Task: estimate the LDA result for Ag2BiAsSnS6 (P312).
Answer: calculated VBM–CBM gap 0.00 eV

Q: What does GGA-PBEsol give for Co3RuGeSi3 (R3)?
A: The DOS within ~0.2 eV of EF is 0.598 states/eV per atom, the degree of spin polarisation around EF is -47.24 % and the maximum site-projected spin moment is 0.291 Bohr magnetons.

Task: estimate the GGA-PBEsol result for MnNiAsBr (P3m1) (pressure: 12 GPa).
Answer: magnetic moment 0.70 μB per atom

Task: estimate the r²SCAN result for ordered ZnSe0.5Te0.5 (P3m1) (-3.6% strain applied along the [0001] axis).
Answer: average electron effective mass 0.15 m₀

Q: What does GGA-PBEsol give for PbSi2C3 (P3m1) (pressure: 3 GPa)?
A: The average volume per atom is 12.5 Å3/atom.

Task: estimate the GGA-PBEsol result for KLaF4 (P-6m2) (at the lattice parameters of AgLaF4).
Answer: calculated lowest direct band-gap energy E_dir 5.130 eV

Task: estimate the GGA-PBEsol result for VN (Fm-3m) (at the lattice parameters of NbN).
Answer: magnetic moment 0.32 μB per atom

Task: estimate the rev-vdW-DF2 result for ordered WS0.25Se1.75 (P3m1) ((0001)-plane biaxial strain: +2.4%, cell clamped out of plane).
Answer: hole effective mass (harmonic mean over directions) 0.949 m₀, E_strain 16.06 meV/atom and average in-plane stress (σxx + σyy)/2 (tensile > 0) 5.148 GPa

Task: estimate the LDA result for ordered Si0.5Ge0.5 (R-3m).
Answer: K0 81 GPa

Q: What does WC give for Cd2AsCl (R-3m) (at 2 GPa)?
A: The DOS within ~0.2 eV of EF is 0.208 states/eV per atom and the mean magnitude of the group velocity on the Fermi surface is 5.894 10⁵ m/s.

Q: What does LDA give for B1 InN ([001] axis strained by +1.5%, remaining dimensions unchanged) (remark: without LO-TO splitting)?
A: The ω_max(Γ) is 282 1/cm.
In experiments on InN (F-43m), the highest zone-centre phonon is 457 cm⁻¹ (film, Raman scattering).

Q: What does PBE+D3(BJ) give for Al3B3N5P (P3m1)?
A: The c44 is -0.52 GPa.